Crystal	Symmetry	System	Method	Remark	Result	measured
Ge<sub>2</sub>Si	Imm2	at 4 GPa	DFT-PBE	-	direction-averaged hole mass m<sub>h</sub> (harmonic mean) 0.122 m₀	-
ordered Ge<sub>0.5</sub>Si<sub>2.5</sub>N<sub>4</sub>	I-4	+2% biaxial strain in the (110) plane, other dimensions held	GFN1-xTB (tight binding)	-	E<sub>strain</sub> 11.99 meV atom⁻¹; mean biaxial stress (tension positive) 8.671 GPa	-
Sr<sub>2</sub>HfPbO<sub>6</sub>	Amm2	-	DFT (LDA)	-	direction-averaged hole mass m<sub>h</sub> (harmonic mean) 1.024 m₀	-
ordered Hg<sub>0.25</sub>Zn<sub>0.75</sub>S	P3m1	-	Stillinger-Weber (force field)	-	C44 21.20 GPa; ν (Hill average) 0.361; polycrystalline longitudinal sound velocity 4.742 km s⁻¹; transverse sound velocity v<sub>t</sub> of the polycrystalline aggregate 2.208 km s⁻¹; Debye temperature from elastic constants 268.1 K	-
ordered Ge<sub>0.5</sub>Si<sub>0.5</sub>O<sub>2</sub>	P6<sub>3</sub>	+1.5% uniaxial strain along [0001]	rigid-ion Morse (force field)	doubtful	E<sub>strain</sub> 2.120 meV atom⁻¹; uniaxial stress (+ tensile, − compressive) 2.419 GPa	-
SrCeH<sub>6</sub>	R-3m	+1.12% shear strain between [0001] and [1-100]	DFT-PBEsol	-	average nearest-neighbor distance 2.119 Å; smallest first-neighbour distance of cerium 2.242 Å; longest Ce bond length in the first coordination shell 2.467 Å	-
ordered GaTe<sub>0.5</sub>Se<sub>0.5</sub>	P6<sub>3</sub>mc	-	HSE06@PBE	-	calculated band gap E<sub>g</sub> 1.06 eV	GaTe0.5Se0.5 (alloy, monoclinic, C2/m): band gap 1.8 eV (nanostructure, photoluminescence)
In2GaAlAs4	Pmm2	-	DFT-PBEsol	-	unit-cell parameter a 4.153 Å; unit-cell edge length b 4.158 Å; c 11.77 Å; density ρ 5.116 g/cm³; average nearest-neighbor distance 2.527 Å; smallest first-neighbour distance of gallium 2.480 Å	-
CoNiRhAl	I-4m2	-	LAK	-	electronic density of states near the Fermi level (within about 0.2 eV) 0.636 states/eV per atom; average Fermi velocity 3.577 10⁵ m/s; spin polarization around the Fermi energy -59.63 %; highest spin moment of any atom 1.937 Bohr magnetons	-
La<sub>3</sub>YO<sub>6</sub>	P3m1	-2% uniaxial strain along [1-100]	MACE-MPA-0 (machine-learned potential)	-	V/N 15.9 Å3/atom	-
V<sub>2</sub>CO	R-3m	-	WC	doubtful: it includes the strain energy of another functional's geometry	E<sub>f</sub> -1.26 eV/atom	-
BaSc2ZrO6	P4/mmm	-	PW91	doubtful: it includes the strain energy of another functional's geometry	E<sub>f</sub> -3.06 eV/atom	-
PbYGaO<sub>4</sub>	I4mm	-	DFT-PBE	-	V/N 13.7 Å3/atom	-
La2MnSb4	P-4m2	-	DFT-PBEsol	-	unit-cell parameter a 4.439 Å; c 9.814 Å; density ρ 7.040 g/cm³; average nearest-neighbor distance 2.930 Å; smallest first-neighbour distance of antimony 2.572 Å; longest Sb bond length in the first coordination shell 3.357 Å	-
Fe<sub>3</sub>Se<sub>4</sub>	C2/m	-0.8% biaxial strain in the (010) plane	CHGNet 0.3.0 (machine-learned potential)	-	V/N 16.4 Å3/atom	unstrained Fe3Se4 (C2/m): volume 17.70 Å³/atom (diffraction)
Sr<sub>2</sub>WReO<sub>6</sub>	Fm-3m	-	SevenNet-l3i5 (machine-learned potential)	-	V/N 13.4 Å3/atom	-
TiYAl<sub>2</sub>O<sub>6</sub>	P-3m1	-	SevenNet-0 (machine-learned potential)	-	C44 117.4 GPa	-
Al<sub>3</sub>P<sub>2</sub>As	Imm2	+2.4% biaxial strain in the (001) plane	GFN1-xTB (tight binding)	-	V/N 21.9 Å3/atom	-
Fe<sub>2</sub>Co<sub>2</sub>PdNi<sub>3</sub>	Pmm2	+3% biaxial strain in the (001) plane	r2SCAN+rVV10	-	calculated band gap E<sub>g</sub> 0.00 eV	-
Be<sub>3</sub>Ti	R-3m	+2.4% uniaxial strain along [11-20]	CHGNet 0.3.0 (machine-learned potential)	-	E<sub>strain</sub> 2.379 meV atom⁻¹; uniaxial stress (+ tensile, − compressive) 3.156 GPa	-
CuInSe2	P-4m2	+1% uniaxial strain along [001]	optB88-vdW	without LO-TO splitting	highest optical phonon frequency at Γ 201 cm^-1	unstrained CuInSe2 (I-42d): highest zone-centre phonon 212 cm⁻¹ (unpolarised far-infrared reflectivity)
GaScAl2O6	Pmma	Pmma order with 67% unlike pairs	MACE-MPA-0 (machine-learned potential)	-	highest zone-center phonon frequency of the computed cell 730.1 cm^-1; energy relative to the ordered Imm2 structure 13.71 meV atom⁻¹	-
InBi<sub>3</sub>Te<sub>3</sub>	R3m	-	optB88-vdW	-	V/N 35.2 Å3/atom	-
ordered K<sub>0.5</sub>Na<sub>0.5</sub>O<sub>4</sub>I	R-3m	-	DFT-PBEsol	-	unit-cell parameter a 5.965 Å; c 19.89 Å; density ρ 3.607 g/cm³; average nearest-neighbor distance 1.926 Å	-